Computed values

1. Li₂GeMoN₄ (I-4), biaxially strained by -1% in the (001) plane: hybrid DFT (HSE06) out-of-plane strain ε_⊥ for the (001) orientation 0.933 %
2. Ba₂AlAsO₆ (Fm-3m): AM05 (remark: doubtful) direction-averaged hole mass m_h (harmonic mean) 1.007 m₀
3. MgNb₂O₆ (C2/m): HSE12s+SOC (remark: doubtful: the cells may differ in a second way, such as a distortion that only some of them made, so their differences needn't come from the stated change) theoretical band gap E_g 5.94 eV [measured: MgNb2O6 (Pbcn): optical gap 4.2 eV (single crystal, 15 K, optical absorption edge)]
4. MgCdZnSe₂S (P1): r²SCAN+D3(BJ) direction-averaged hole mass m_h (harmonic mean) 0.412 m₀
5. Ba3SrZn2S6 (Cm): DFT (PBEsol) direction-averaged hole mass m_h (harmonic mean) 0.697 m₀
6. LuSc₃O₆ (R-3): DFT (PBEsol) electron band mass 1.33 m₀
7. ordered BaS₀.₅Se₀.₅ (R-3m): DFT-LDA V/N 32.7 Å3/atom
8. Fe₄Ag₅ (I4/mmm): hybrid DFT (HSE06) (remark: doubtful: it relaxed to a cell whose proportions differ from the given one's by over 8%) V/N 16.0 Å3/atom
9. Al₃AsSb₂ (P-4m2): PET-OMAD-S (machine-learned potential) minimum optical phonon frequency ω_min at the Γ point (imaginary modes negative) 48.28 cm⁻¹, average κ_L at 300 K 25.72 W m⁻¹ K⁻¹, lattice thermal conductivity κ_⊥ (normal to c) at 300 K 28.38 W m⁻¹ K⁻¹, c-axis lattice thermal conductivity at 300 K 20.42 W m⁻¹ K⁻¹, average lattice thermal conductivity of the isotopically pure crystal at 300 K 26.11 W m⁻¹ K⁻¹
10. In2Al4N3As3 (P3m1): DFT (PBEsol) minimum optical phonon frequency ω_min at the Γ point (imaginary modes negative) 21.39 cm⁻¹
11. Hf₂WTiSi₄ (Pmm2), lattice fixed to that of Nb₂WTiSi₄: DFT (PBEsol) theoretical band gap E_g 0.00 eV
12. HfSn₂O₆ (P-31m), +2.4% uniaxial deformation along [0001]: DFT (PBEsol) minimum optical phonon frequency ω_min at the Γ point (imaginary modes negative) 100.3 cm⁻¹, average ε_∞ 4.668, polarization-averaged long-wavelength refractive index 2.160, Δn (n_e − n_o) -0.040
13. PdRh2 (P-3m1): DFT (PBEsol) V/N 13.8 Å3/atom
14. CdY₂PbO₆ (R3): r²SCAN+rVV10 V/N 14.2 Å3/atom
15. SiSSe (Cmmm), at 8 GPa: PET-MAD-S 1.6+D3(BJ) (machine-learned potential) average κ_L at 300 K 15.91 W m⁻¹ K⁻¹, average lattice thermal conductivity of the isotopically pure crystal at 300 K 17.15 W m⁻¹ K⁻¹
16. α-Bi₂SeO₅: M06-HF theoretical band gap E_g 10.17 eV
17. Tl2MgSiS4 (I-42m): DFT (PBEsol) V/N 23.1 Å3/atom
18. Ni₃Sn₂Pb (R32): DFT (r2SCAN) average DOS within approximately ±0.4 eV of the Fermi level 0.503 states/eV per atom
19. RbSiH₂ (C2): r²SCAN+SOC electron band mass 0.49 m₀
20. Ti₆PtAs₂ (P-62m): r²SCAN+SOC average DOS within approximately ±0.2 eV of the Fermi level 0.719 states/eV per atom
21. GeS₂ (P2₁/c): PET-OMAD-S+D3(BJ) (machine-learned potential) minimum optical phonon frequency ω_min at the Γ point (imaginary modes negative) 64.55 cm⁻¹
22. InGaZnO4 (R3m), +0.75% uniaxial strain along [1-100]: DFT (r2SCAN) strain energy E_s 0.340 meV/atom, axial stress under uniaxial loading (tensile positive) 1.247 GPa
23. SrSi₂ (R-3m): TPSS average DOS within approximately ±0.2 eV of the Fermi level 0.177 states/eV per atom
24. NaCl₂ (I4/mmm): PBEsol+D3(BJ) theoretical band gap E_g 2.26 eV